Calculated properties

monoclinic Ba4 Cu2 O3 Se3 (Cm, No. 8) by MACE-MPA-0 (machine-learned potential) (remark: doubtful: it relaxed to a cell whose proportions differ from the given one's by over 8%) -> volume 26.1 Å³/atom
hexagonal Ga3 La1 Pd2 (P6/mmm, No. 191), +1.2% biaxial strain parallel to (10-10) by GGA-PBEsol -> volume 18.2 Å³/atom; vs measured: unstrained Ga3 La1 Pd2 (P6/mmm): volume = 18.29 Å³/atom (diffraction)
covellite copper(II) sulfide (P6_3/mmc, No. 194), +1.2% strain applied along the [0001] axis by revPBE -> volume 18.1 Å³/atom; vs measured: unstrained CuS (P63/mmc): volume = 17.01 Å³/atom (diffraction)
orthorhombic O8 Ti2 V1 Zr1 (Cmm2, No. 35) by GGA-PBE -> volume 11.1 Å³/atom